Calculated properties

Calculations on rhombohedral KNbO3 in R3m (-2% uniaxial strain along [0001]) with PET-MAD-S 1.6 (machine-learned potential) yield an average volume per atom of 13 Å3/atom. Experimentally, unstrained KNbO3 (P4mm) has a volume of 12.98 Å³/atom (diffraction).
With MACE-MPA-0 (machine-learned potential), we obtain for LaLuTa2O8 in P2, no. 3 an average volume per atom of 13 Å3/atom.
Calculations on B2NP in P-6m2, no. 187 (at 4.5 GPa) with PBE+D3(BJ) yield an average volume per atom of 11 Å3/atom.
With MACE-MPA-0 (machine-learned potential), we obtain for LaScAl2O6 in Imm2, no. 44 (at 4.5 GPa) an average volume per atom of 10 Å3/atom.
With DFT (LDA), we obtain for GeSi3 in R3m (at 3 GPa) an average volume per atom of 19 Å3/atom.
With DFT-r2SCAN, we obtain for NiRu in R-3m, no. 166 (ε_biax = +3.6% in the (0001) plane) an average volume per atom of 13 Å3/atom.
With SevenNet-0 (machine-learned potential), we obtain for ordered RbSr0.5Ba0.5Br3 in P2_1/c, no. 14 an average volume per atom of 42 Å3/atom.
With rSCAN, we obtain for ordered AlW0.5Mo0.5 in C2/m, no. 12 (ε_biax = +2% in the (001) plane) an average volume per atom of 16 Å3/atom.
Calculations on LaAlO3 in Imma (-1% biaxial strain in the (001) plane) with DFT-PBEsol yield an average volume per atom of 11 Å3/atom. Experiment gives unstrained LaAlO3 (Pm-3m) a volume of 11.11 Å³/atom (diffraction).
With DFT-PBEsol, we obtain for CsCl-type PdAl (ε_biax = +1% in the (110) plane) an average volume per atom of 14 Å3/atom.
Calculations on CuInClBr in Amm2, no. 38 with optB88-vdW yield an average volume per atom of 26 Å3/atom.
With SevenNet-0 (machine-learned potential), we obtain for PbSrTi2O6 in Fm-3m, no. 225 an average volume per atom of 12 Å3/atom.
Calculations on In4P3Cl3 in P-1 (+1% biaxial strain in the (001) plane) with optB88-vdW yield an average volume per atom of 26 Å3/atom.
With PET-MAD-S 1.6 (machine-learned potential), we obtain for ordered In0.125Ga0.625Al0.25P in Cm, no. 8 an average volume per atom of 21 Å3/atom.
With DFT-PBEsol, we obtain for Ru4Ir3 in P3m1, no. 156 an average volume per atom of 14 Å3/atom.
Calculations on CoNi4Si10 in R-3m, no. 166 ([0001] axis strained uniaxially by +2%) with GFN1-xTB (tight binding) yield an average volume per atom of 15 Å3/atom.
With GFN1-xTB (tight binding), we obtain for ordered Ga1.5Al0.5O3 in R3, no. 146 an average volume per atom of 10 Å3/atom.
With vdW-DF-cx, we obtain for InN an average volume per atom of 16 Å3/atom. As measured, it has a volume of 15.39 Å³/atom (diffraction).
With DFT-PBE, we obtain for MnCrGe2 in Fm-3m, no. 225 an average volume per atom of 13 Å3/atom.
With DFT-PBE, we obtain for SnSi4Ge5 in I-4m2 (-3.6% biaxial strain in the (001) plane) an average volume per atom of 22 Å3/atom.
With PET-OMat-S (machine-learned potential), we obtain for ordered SrZr0.5Ti0.5O3 in Pmm2, no. 25 (at 8 GPa) an average volume per atom of 13 Å3/atom.
Calculations on Ba2Hf2P3Cl3 in P-6m2, no. 187 with DFT-PBEsol yield an average volume per atom of 24 Å3/atom.
Calculations on 4H-SiC (at 5 GPa) with vdW-DF yield an average volume per atom of 11 Å3/atom. Experiment gives SiC (27-layer polytype, R3m) at ambient pressure a volume of 10.34 Å³/atom (diffraction).
With DFT-PBE, we obtain for SnC2O6 in C222, no. 21 (at 2.5 GPa) an average volume per atom of 10 Å3/atom.